DFT results

rVV10 run on monoclinic Br3CF3Si [No. 12] finished: bulk elastic modulus = 10 GPa
PET-OMat-S (machine-learned potential) run on monoclinic AuClI2Rb4 [No. 10] finished: atomic volume = 47 A^3/atom
HSE06+D3 run on monoclinic C6H18SSi2 [No. 15], at 4 GPa finished: atomic volume = 8 A^3/atom; vs measured: C6H18SSi2 (C2/c) at ambient pressure: volume = 10.43 Å³/atom (100 K, diffraction)
GGA-PBEsol run on cubic Bi3Sb [No. 229] finished: density of states within about 0.2 eV of the Fermi energy = 0.547 states/eV per atom
vdW-DF3-opt1 run on rhombohedral CuHg6 [No. 166] finished: density of states within about 0.2 eV of the Fermi energy = 0.293 states/eV per atom
optB88-vdW run on trigonal C4MoSiW2 [No. 156], P3m1-ordered, unlike-pair fraction 30% finished: density of states within about 0.4 eV of the Fermi energy = 0.524 states/eV per atom
r²SCAN run on hexagonal AlC2HfNb2 [No. 194] finished: formation enthalpy = -0.8 eV/atom
r²SCAN run on tetragonal AuEuGeZn2 [No. 107] finished: bulk elastic modulus = 80 GPa